Simulation summary

1. tetragonal Y₃PdAg₂ (P4/mmm): r2SCAN density of states within about 0.2 eV of the Fermi level 0.672 states/eV per atom
2. hexagonal iron germanide, ε_[112̄0] = +0.8%, uniaxial: MACE-MPA-0 (machine-learned potential) volume 14.2 Å³/atom; vs experimental value: unstrained FeGe (P213): volume 12.89 Å³/atom (diffraction)
3. tetragonal Rh₄Cu₂In₂BC (I4/mmm): HSE12 density of states within about 0.2 eV of the Fermi level 0.162 states/eV per atom
4. rhombohedral Ag₃AuS₂ (R32): r2SCAN mean electron effective mass 0.50 m_e
5. trigonal InAl₅As₃P₃ (P3m1): HSE06 volume 22.5 Å³/atom
6. LaIrPb2 (Cmcm): optB88-vdW density of states within about 0.2 eV of the Fermi level 0.573 states/eV per atom
7. orthorhombic IrCo₃ (Imm2), +1.6% biaxial (001) strain at constant perpendicular cell length: PBEsol mean distance to the nearest neighbour 2.533 Å, shortest distance from Co to its first shell of neighbours 2.531 Å, longest distance from Co to its first shell of neighbours 2.614 Å
8. indium monotelluride-I, ε_[001] = +1.6%, uniaxial: BEEF-vdW onset of strong absorption (10 per μm) 1.593 eV, reflectance at 589 nm 47.55 %, refractive index at 589 nm 4.756, extinction coefficient at 589 nm 1.773, refractive index at 193 nm 0.832, extinction coefficient at 193 nm 1.928
9. Zr3MoCo2Cu2 (P4mm): PBEsol elastic constant C33 189.2 GPa, elastic constant C44 63.32 GPa, Poisson's ratio (Hill average) 0.358, longitudinal speed of sound in a polycrystal 5.174 km/s, transverse speed of sound in a polycrystal 2.430 km/s, elastic Debye temperature 328.1 K
10. orthorhombic CaCdZnSe₃ (Imm2): HLE17 hole mass (harmonic mean over directions) 1.229 m_e
11. triclinic FeWCl₇ (P1): r²SCAN+D3(BJ) volume 24.6 Å³/atom
12. trigonal Fe₂Pt (P3̄m1), P = 20 GPa: PBEsol change in volume -7.552 %
13. triclinic Au₂ZnSiSeTe₃ (P1): EV93 computed smallest direct gap 0.909 eV
14. orthorhombic uranium digermanide (Cmmm): PBEsol density of states within about 0.2 eV of the Fermi level 1.677 states/eV per atom, spin polarisation near the Fermi level 55.21 %, largest spin moment on one atom 1.363 μB; vs experimental value: ordered moment 1.5 μB (orthorhombic, single crystal, for U)
15. rhombohedral SrCaIrRh₃ (R3m), biaxially strained by +2% in the (112̄0) plane: PET-MAD-S 1.6 (machine-learned potential) energy relative to the unstrained cell 9.045 meV/atom, mean in-plane stress, positive in tension 3.825 GPa
16. magnesium aluminum oxide spinel (Fd3̄m): LDA computed band gap 5.31 eV